NbI2Cl2 in Immm by HSE06 → calculated energy gap 1.88 eV
tetragonal TiIr by r2SCAN → calculated energy gap 0.00 eV; vs measured: TiIr (phase not stated): band gap 0 eV (a metal, no gap)
monoclinic Ti2Ta3HgF2 in Cm by r²SCAN+rVV10 → calculated energy gap 0.00 eV
tetragonal Cs2CaH4 in I4/mmm by PBE → calculated energy gap 3.02 eV
half-Heusler TaFeSb in F-43m by r2SCAN → calculated energy gap 1.08 eV; vs measured: band gap 0.53 eV (room-temperature FTIR reflectance)
orthorhombic Y3Ni3Sb2Te in Imm2 by PBE → calculated energy gap 0.00 eV
hexagonal KLiTe in P63/mmc by DD-RSH-CAM with spin-orbit coupling → calculated energy gap 3.79 eV
orthorhombic LiBaSb in Pnma by HSE06 → calculated energy gap 1.05 eV
K2ThCl6 in P-3 by r²SCAN+rVV10 → calculated energy gap 5.03 eV
monoclinic ordered Hg0.8Cd0.2O in C2, start: r²SCAN by GW (G₀W₀@r²SCAN) → calculated energy gap 2.25 eV
beta-InSe by HSE06 → calculated energy gap 1.07 eV; vs measured: band gap 1.34 eV (as the energy of the lowest free exciton, at 17 K, by optical absorption, on a single crystal)
monoclinic HgZn2Cl6 in C2/m by HSE06 → calculated energy gap 3.18 eV
rhombohedral Ra3Ho4O9 in R32 by HSE06 (remark: 4f levels left out) → calculated energy gap 4.41 eV
Tl2SiTe3 in P-1 by HSE06 → calculated energy gap 1.17 eV
tetragonal Li4SeO5 in I4/m by r2SCAN → calculated energy gap 2.56 eV
CsTl3Te4 in I422 by HSE06 → calculated energy gap 1.18 eV
GdOF in P-62m by r2SCAN → calculated energy gap 3.47 eV
monoclinic AgBiI4 in P2/m by HSE06 → calculated energy gap 2.10 eV; vs measured: AgBiI4 (rudorffite, hexagonal setting, R-3m): band gap 1.72 eV (powder, UV-vis diffuse reflectance)
monoclinic CsFeZnP2 in P21/c by r²SCAN+rVV10 → calculated energy gap 0.72 eV
NbVN in P4/nmm, no spin by r2SCAN → calculated energy gap 0.00 eV
orthorhombic La2Ni3 in Cmce by r2SCAN → calculated energy gap 0.00 eV
ScSn2NbO6 in Pc by r²SCAN+rVV10 → calculated energy gap 2.56 eV
Pt2BPS2 in P21 by HSE06 → calculated energy gap 0.93 eV
hexagonal GdAl3 in P63/mmc by r2SCAN → calculated energy gap 0.00 eV
tetragonal CaLa2Se4 in P4/mmm by HSE06 → calculated energy gap 0.46 eV
UPt2Sn in P63/mmc by PBE → calculated energy gap 0.00 eV; vs measured: band gap 0 eV (ZrPt2Al type, a metal, no gap)
trigonal SrCaAg2P2 in P-3m1 by HSE06 → calculated energy gap 0.87 eV
CsAgC2 in P4/mmm by r2SCAN → calculated energy gap 2.61 eV
SrCaO2 in R-3m by HSE06 → calculated energy gap 4.93 eV
tetragonal CsAgSe in I4/mmm by HSE06 → calculated energy gap 2.40 eV
monoclinic ZnBe3ReN5 in Cc by r²SCAN+rVV10 → calculated energy gap 1.37 eV
monoclinic CaEu2O3 in C2/c by r2SCAN → calculated energy gap 0.00 eV